First-principles data

r²SCAN gives tetragonal Ca4SbTe2Cl (space group I4/mmm) a volume per atom of 31.3 Å³ per atom.
In experiments on unstrained GaN (F-43m), the highest zone-centre phonon is 552 cm⁻¹. r²SCAN gives zinc-blende GaN (space group F-43m) (+2% biaxial strain in the (110) plane) (remark: without LO-TO splitting) a highest Γ-point phonon frequency of 536 cm⁻¹.
optB88-vdW gives orthorhombic ordered Hf3Te0.5Se1.5 (space group Amm2) ((001) biaxial strain, ε = +0.5%) an electronic density of states near the Fermi level (within about 0.2 eV) of 0.367 states/eV per atom.
HISS gives orthorhombic HfTi2N2 (space group Immm) (pressurized to 7.5 GPa) a theoretical band gap Eg of 0.00 eV.
r²SCAN predicts that triclinic BaAlGaO4 (space group P1) has a mean high-frequency relative permittivity of 3.005 and a mean long-wavelength refractive index of 1.734.
GGA-PBEsol predicts that Y2Sc2AlN5 (space group Immm) (remark: without LO-TO splitting) has a highest Γ-point phonon frequency of 671 cm⁻¹.
HSE12s+SOC predicts that trigonal ZrTa2Mo6 (space group P-31m) has an electronic density of states near the Fermi level (within about 0.2 eV) of 0.532 states/eV per atom.
PET-OMat-S (machine-learned potential) predicts that tetragonal Al5Ni (space group P4/mmm) has a B0 of 91 GPa.
r²SCAN predicts that orthorhombic AgTlTe (space group Pnma) ((001) biaxial strain, ε = +0.8%) (remark: without LO-TO splitting) has a highest Γ-point phonon frequency of 127 cm⁻¹.
GGA-PBEsol predicts that rhombohedral Pb7S3Se4 (space group R3m) has a volume per atom of 27.2 Å³ per atom.
GGA-PBEsol predicts that NaCl-type hafnium carbide (ε_[110] = +1%, uniaxial) has an electronic density of states near the Fermi level (within about 0.2 eV) of 0.144 states/eV per atom, a direction-averaged Drude plasma frequency of 3.546 eV, an orientationally averaged ρλ figure of merit of 26.79 10⁻¹⁶ Ω m², a strain energy of 1.623 meV per atom and a σ (uniaxial, tension positive) of 4.321 GPa.
As measured, TiRu (Pm-3m) has a formation enthalpy of -154 kJ/mol (calorimetry). vdW-DF-cx predicts that B2 TiRu has a formation enthalpy of -0.79 eV/atom.
rMS-RPBEl gives trigonal TlCdRhBr6 (space group P312) a directionally averaged hole effective mass (harmonic mean) of 4.273 mₑ.
In experiments on PbWO4 (I41/a), the optical gap is 4.3 eV (exciton peak from polarized reflectivity). ωB97X gives stolzite (PWO) a theoretical band gap Eg of 9.32 eV.
HSE gives trigonal B3AlAsSb3 (space group P3m1) a ΘD (elastic) of 408.8 K.
LDA predicts that Zr2TiFe3 (space group R-3m) has a theoretical band gap Eg of 0.00 eV.